Calculated properties

According to r2SCAN, Au₅Ti (space group Cmmm, #65) (5 GPa) has a volume per atom of 16.8 Å3/atom.
Experimentally, SnPdHf (F-43m) has a volume of 20.83 Å³/atom (diffraction). According to r2SCAN, half-Heusler SnPdHf has a volume per atom of 21.0 Å3/atom.
In experiments on FeN (F-43m), the volume is 9.99 Å³/atom (diffraction). At the SevenNet-l3i5 (machine-learned potential) level, FeN (space group I4/mmm, #139) shows a volume per atom of 8.5 Å3/atom.
According to PBEsol, AlRhNi₂ (space group P4/mmm, #123) has a volume per atom of 11.8 Å3/atom.